DFT results

RbPdVS$_4$ in I4/mcm
functional: DFT-HSE06
computed direct band gap: 2.31 eV
computed band gap including spin-orbit coupling: 2.19 eV

Ca$_2$BN$_2$Br in R$\bar{3}$m
functional: DFT-HSE06
computed direct band gap: 4.50 eV
computed band gap including spin-orbit coupling: 4.17 eV

sodium hexanitritoiridate(III) in R$\bar{3}$m
functional: DFT-HSE06
computed direct band gap: 4.42 eV
computed band gap including spin-orbit coupling: 4.35 eV
computed direct gap E$_g$,dir with spin-orbit coupling included: 4.35 eV

Ca2Mn(PO4)2·2H2O in P-1
functional: DFT-HSE06
computed direct band gap: 5.84 eV

Li$_2$RuCdH$_6$ in Cm
functional: DFT-HSE06
computed direct band gap: 4.29 eV
computed band gap including spin-orbit coupling: 3.78 eV

C$_{15}$H$_{10}$F$_2$O in P$\bar{1}$
functional: r2SCAN+rVV10
computed direct band gap: 2.17 eV

Cs$_2$NaRhH$_6$ in P$\bar{3}$m1
functional: DFT-HSE06
computed direct band gap: 4.44 eV
computed band gap including spin-orbit coupling: 4.29 eV
computed direct gap E$_g$,dir with spin-orbit coupling included: 4.36 eV

V$_3$O$_2$(BO$_3$) in P2$_1$2$_1$2
functional: DFT-HSE06
computed direct band gap: 1.27 eV

Li6FeF8 in Immm
functional: DFT-HSE06
computed direct band gap: 4.19 eV

Li3CuV4O12 in C2
functional: DFT-HSE06
computed direct band gap: 1.97 eV
computed band gap including spin-orbit coupling: 1.92 eV

bulk Janus 2H-molybdenum sulfoselenide
functional: DFT-HSE06
computed direct band gap: 1.96 eV
computed band gap including spin-orbit coupling: 1.35 eV
lab value: MoSeS (P3m1): optical gap 1.68 eV (film, 1 layer, photoluminescence)

AgPt$_2$Se$_4$ in P2/m
functional: DFT-HSE06
computed direct band gap: 1.10 eV
computed band gap including spin-orbit coupling: 0.69 eV
computed direct gap E$_g$,dir with spin-orbit coupling included: 1.11 eV

ordered Sr$_2$NI$_{0.5}$Cl$_{0.5}$ in R$\bar{3}$m
functional: DFT-HSE06
computed direct band gap: 2.87 eV
computed band gap including spin-orbit coupling: 2.86 eV
computed direct gap E$_g$,dir with spin-orbit coupling included: 2.86 eV

C$_{15}$H$_{15}$FN$_2$O$_3$ in P$\bar{1}$
functional: DFT-HSE06
computed direct band gap: 4.22 eV
computed band gap including spin-orbit coupling: 4.22 eV

C$_6$H$_4$CsNO$_3$ in P2$_1$/c
functional: DFT-HSE06
computed direct band gap: 3.81 eV
computed band gap including spin-orbit coupling: 3.77 eV

HP-potassium triborate in C2/c
functional: DFT-HSE06
computed direct band gap: 7.66 eV
computed band gap including spin-orbit coupling: 7.66 eV

K$_3$Co$_2$Cl$_2$F$_5$ in Imm2
functional: r2SCAN+U
computed direct band gap: 3.87 eV

BeAl$_2$S$_4$ in I$\bar{4}$2m
functional: DFT-HSE06
computed direct band gap: 4.00 eV
computed band gap including spin-orbit coupling: 3.98 eV

KBaSeBr in P4/mmm
functional: DFT-HSE06
computed direct band gap: 3.18 eV
computed band gap including spin-orbit coupling: 3.02 eV
computed direct gap E$_g$,dir with spin-orbit coupling included: 3.02 eV

Sr2Bi3V3O14 in P-1
functional: DFT-HSE06
computed direct band gap: 4.27 eV
computed band gap including spin-orbit coupling: 3.97 eV
computed direct gap E$_g$,dir with spin-orbit coupling included: 4.06 eV

Ag$_5$GaCl$_8$ in I$\bar{4}$
functional: DFT-HSE06
computed direct band gap: 3.03 eV
computed band gap including spin-orbit coupling: 3.00 eV

Na$_3$NbF$_8$ in C2/c
functional: DFT-r2SCAN
computed direct band gap: 4.75 eV

V4O5(PO4)2 in P1
functional: r2SCAN+U
computed direct band gap: 1.24 eV

Ba(H2PO4)2 in Pccn
functional: DFT-r2SCAN
computed direct band gap: 6.41 eV